rock-salt PbSe [Fm-3m], -1% uniaxial strain along [111]; PBE; cell parameter a 6.212 angstrom; density 7.932 g/cm^3; mean nearest-neighbour distance 3.106 angstrom; shortest bond length from Se to its first coordination sphere 3.106 angstrom; longest center-to-vertex distance in the Se coordination polyhedron 3.106 angstrom; average strain perpendicular to the loading direction 0.339 % [measured: unstrained PbSe (Fm-3m): density = 8.3 g/cm³; unstrained PbSe (NaCl type, Fm-3m): a = 6.127 Å (300 K)]
GeSi5N8 [Pm], biaxially strained by -1.5% in the (100) plane; GFN1-xTB (tight binding); calculated energy gap 4.08 eV
GaSe [I4/mcm], -2.4% uniaxial strain along [110]; r2SCAN; cell parameter a 7.726 angstrom; cell parameter along the c axis 6.290 angstrom; density 5.264 g/cm^3; mean nearest-neighbour distance 2.606 angstrom; shortest bond length from Ga to its first coordination sphere 2.424 angstrom; longest center-to-vertex distance in the Ga coordination polyhedron 3.298 angstrom [measured: unstrained GaSe (phase not stated): density = 5040 kg/m³]
SnGe2Sb2Te6 [R3m]; rev-vdW-DF2; cell parameter a 4.289 angstrom; cell parameter along the c axis 63.97 angstrom; density 6.224 g/cm^3; mean nearest-neighbour distance 2.963 angstrom
zinc-blende aluminum monophosphide [F-43m]; LDA; mean atomic volume 20.0 Å³ per atom
GeSi2N4 [Pm], biaxially strained by +2% in the (001) plane; HSE06@PBE; calculated minimum direct band gap 4.710 eV
AlB2-type tantalum diboride, in the unit cell of MoB2; PBEsol; density of states within about 0.2 eV of the Fermi energy 0.311 states/eV per atom; mean carrier speed at the Fermi energy 9.349 10⁵ m/s; Voigt–Reuss–Hill shear modulus 245.9 GPa; aggregate Young's modulus Y (VRH) 607.8 GPa; c11 747.0 GPa; c12 181.5 GPa [measured: unstrained TaB2 (P6/mmm): shear modulus = 228 GPa (powder), Young's modulus = 550 GPa]
alpha-Ga4GeO8; HSE06@PBE; calculated energy gap 3.70 eV
double perovskite barium calcium tungsten oxide [Fm-3m], biaxially strained by -0.8% in the (001) plane; PBEsol; density 6.774 g/cm^3; mean nearest-neighbour distance 2.160 angstrom; shortest bond length from Ca to its first coordination sphere 2.239 angstrom; longest center-to-vertex distance in the Ca coordination polyhedron 2.278 angstrom; lattice strain perpendicular to the (001) planes 0.418 %
BaSrZrSnO6 [F-43m]; PBEsol; cell parameter a 8.242 angstrom; density 6.298 g/cm^3; mean nearest-neighbour distance 2.226 angstrom; shortest bond length from Zr to its first coordination sphere 2.068 angstrom; longest center-to-vertex distance in the Zr coordination polyhedron 2.068 angstrom
niobium indium carbide MAX phase, biaxially strained by -0.75% in the (11-20) plane; WC; density of states within about 0.2 eV of the Fermi energy 0.452 states/eV per atom
antiperovskite ZnCNi3; PBE; density of states within about 0.2 eV of the Fermi energy 0.840 states/eV per atom; orientationally averaged unscreened plasma frequency 3.503 eV; bulk resistivity × MFP, directional mean 11.04 10⁻¹⁶ Ω m²
Sb2STe2 [R3m], 6 GPa; PBE+D3; mean atomic volume 26.7 Å³ per atom
SnGeSi2O8 [Pm], biaxially strained by -2% in the (001) plane; PBEsol; cell parameter a 4.275 angstrom; cell length b 2.813 angstrom; cell parameter along the c axis 9.083 angstrom; density 5.709 g/cm^3; mean nearest-neighbour distance 1.831 angstrom; shortest bond length from O to its first coordination sphere 1.788 angstrom
CsCl-type CuZr; r2SCAN; density of states within about 0.2 eV of the Fermi energy 0.551 states/eV per atom; mean carrier speed at the Fermi energy 4.592 10⁵ m/s; spin polarization P close to the Fermi level -5.32 %; relative energy E_rel (reference: Cm structure) 24.31 meV per atom
AlF3 [Pm-3m], -2% biaxial strain in the (001) plane; PBEsol; electron effective mass m* 0.55 m_0